## 2H-TaS₂, two-dimensional crystal, 1L
MS2 results
work function φ: 6.06 eV
measured: TaS2 (P63/mmc): work function 5.6 eV

## In3Al2As2Sb3 in R3m, (11-20) surface, 4.4 Å film
DFT-PBE results
calculated band gap: 1.37 eV

## ordered Si₀.₅Ge₀.₅ in Amm2, (010) slab, 9.9 Å film with H-terminated surfaces
DFT-r2SCAN results
remark: doubtful: it includes the strain energy of another functional's geometry
excess energy per unit surface area vs. the bulk and free H₂ molecules: 0.222 J m-2

## potassium yttrium fluoride KYF₄ in R-3m, (11-20) slab, 10.1-Å-thick slab
PBE0 results
calculated minimum vertical band gap: 8.939 eV

## BP in R-3m, Ge_{P}, 6.25% Ge doping
DFT-PBE results
unit-cell edge length a: 3.228 angstrom
lattice parameter c: 15.90 angstrom
⟨dNN⟩ (dopant site, 4-fold coordination): 2.119 angstrom
lattice volume change on a per-atom basis: 1.235 %

## barium strontium rhodium germanide BaSrRh₄Ge₄ in C2/m
DFT-r2SCAN results
N(E) within ~0.2 eV of EF: 0.248 states/eV per atom

## sodium niobium sulfide NaNbS₂ in P6₃/mmc, (10-10) slab, 8.9-Å-thick slab
DFT-PBE results
avg. NN distance rNN: 2.546 angstrom
slab thickness between the outermost nuclei: 7.881 angstrom
minimum interatomic distance: 2.455 angstrom

## TiCo₆Si₅Ge in P-6m2
DFT-PBEsol results
crystallographic density Dx: 6.786 g/cm3
avg. NN distance rNN: 2.344 angstrom
unit-cell edge length a: 4.828 angstrom
lattice parameter c: 7.448 angstrom
Ge–neighbour distance averaged over the 6 closest atoms: 2.355 angstrom
Si–neighbour distance averaged over the 6 closest atoms: 2.388 angstrom